With GGA-PBEsol, we obtain for the titanium platinum silicide TiPtSi (Pnma, #62) (-1.5% biaxial strain parallel to (001)) a cell length a of 6.205 Å, a cell parameter along the b axis of 3.723 Å, a c-axis length of 7.415 Å, a crystal density of 10.51 g/cc, a mean nearest-neighbor separation of 2.454 Å and a minimum first-shell coordination distance d_min of Pt of 2.382 Å. Experiment gives TiPtSi (Pnma) a = 6.335, b = 3.801, c = 7.336 Å (powder XRD, on the paper's own axes).
With r²SCAN, we obtain for the potassium bismuth titanium oxide KBiTi2O6 (Fm-3m, #225) a cell length a of 7.783 Å, a crystal density of 6.197 g/cc, a mean nearest-neighbor separation of 2.107 Å, a minimum first-shell coordination distance d_min of K of 2.752 Å and a distance from potassium to the furthest atom in its first coordination sphere of 2.752 Å. Measurements on K0.5Bi0.5TiO3 (alloy, tetragonal, P4mm) find a density of 5.77 g/cm³ (ceramic, 298 K, X-ray density, powder XRD Rietveld).
With GGA-PBEsol, we obtain for intermetallic La2PtAuAl6 (Cm, #8) (under 2 GPa) a cell length a of 11.55 Å, a cell parameter along the b axis of 4.308 Å, a c-axis length of 8.627 Å, a crystal density of 6.934 g/cc, a mean nearest-neighbor separation of 2.613 Å and a minimum first-shell coordination distance d_min of Au of 2.477 Å.
With r2SCAN+D3(BJ), we obtain for SnReS2Se2 (P3m1, #156) a cell length a of 3.489 Å, a c-axis length of 24.47 Å, a crystal density of 6.784 g/cc, a mean nearest-neighbor separation of 2.549 Å, a minimum first-shell coordination distance d_min of S of 2.427 Å and a distance from sulfur to the furthest atom in its first coordination sphere of 2.574 Å.
Calculations on SbTe (P-3m1) with rVV10 yield a cell length a of 4.407 Å, a c-axis length of 24.17 Å, a crystal density of 6.110 g/cc and a mean nearest-neighbor separation of 3.080 Å. Experiment gives it a = 4.26, c = 23.9 Å (BiSe type).
Calculations on CdSnSbBi (R3m, #160) (-0.75% biaxial strain parallel to (0001)) with GGA-PBEsol yield a cell length a of 4.657 Å, a c-axis length of 22.58 Å, a crystal density of 6.600 g/cc, a mean nearest-neighbor separation of 2.806 Å, a minimum first-shell coordination distance d_min of Cd of 2.727 Å and a distance from cadmium to the furthest atom in its first coordination sphere of 3.007 Å.
Calculations on ZrTa2N3 (C2/m) (at 2.5 GPa) with GGA-PBE yield a cell length a of 13.75 Å, a cell parameter along the b axis of 3.160 Å, a c-axis length of 6.299 Å, a crystal density of 12.35 g/cc, a mean nearest-neighbor separation of 2.198 Å and a minimum first-shell coordination distance d_min of Zr of 2.250 Å.
Calculations on the tantalum tungsten carbide TaWC2 (R-3m, #166) (-1.2% [1-100] uniaxial strain) with GGA-PBE yield a cell length a of 3.109 Å, a c-axis length of 15.37 Å, a crystal density of 14.95 g/cc, a mean nearest-neighbor separation of 2.199 Å, a minimum first-shell coordination distance d_min of Ta of 2.214 Å and a distance from tantalum to the furthest atom in its first coordination sphere of 2.225 Å.
With PBE+D3(BJ), we obtain for InGaSeTe (P-6m2) (at 4 GPa) a cell length a of 3.940 Å, a c-axis length of 15.87 Å, a crystal density of 6.088 g/cc, a mean nearest-neighbor separation of 2.595 Å, a minimum first-shell coordination distance d_min of Te of 2.755 Å and a distance from tellurium to the furthest atom in its first coordination sphere of 2.755 Å.
Calculations on WCO4 (F-43m, #216) (under 1.5 GPa) with GGA-PBEsol yield a cell length a of 7.484 Å, a crystal density of 4.118 g/cc, a mean nearest-neighbor separation of 1.455 Å and a C-site bond length averaged over the 4 nearest neighbours of 1.372 Å.
Calculations on yttrium nickel borocarbide (YNi2B2C) (I4/mmm, #139) (+2% biaxial strain parallel to (001)) with GGA-PBE yield a cell length a of 3.615 Å, a c-axis length of 10.18 Å, a crystal density of 5.992 g/cc, a mean nearest-neighbor separation of 1.870 Å, a minimum first-shell coordination distance d_min of Y of 2.556 Å and a distance from yttrium to the furthest atom in its first coordination sphere of 2.556 Å. Experiment gives unstrained YNi2B2C (I4/mmm) a = 3.529, c = 10.538 Å (300 K).
Calculations on CsCl-type MgLa with GGA-PBE yield a cell length a of 3.961 Å, a crystal density of 4.360 g/cc, a mean nearest-neighbor separation of 3.431 Å, a minimum first-shell coordination distance d_min of Mg of 3.431 Å and a distance from magnesium to the furthest atom in its first coordination sphere of 3.431 Å. In the lab, it shows a = 3.97 Å (diffraction).